First-principles data

YIn2 [Imma] | r2SCAN, at 300 K with vibrations | mean atomic volume at room temperature (r²SCAN, lattice vibrations included): 26.03 A^3/atom
Tm2Cd2Zn15 [R-3m, rhombohedral] | r2SCAN, at 300 K with vibrations | mean atomic volume at room temperature (r²SCAN, lattice vibrations included): 16.21 A^3/atom
LaB6 [Pm-3m] | r2SCAN, at 300 K with vibrations | mean atomic volume at room temperature (r²SCAN, lattice vibrations included): 10.36 A^3/atom [experimental value: volume = 10.26 Å³/atom (diffraction)]
Al3B4N [Cm, monoclinic] | r2SCAN, at 300 K with vibrations | mean atomic volume at room temperature (r²SCAN, lattice vibrations included): 9.70 A^3/atom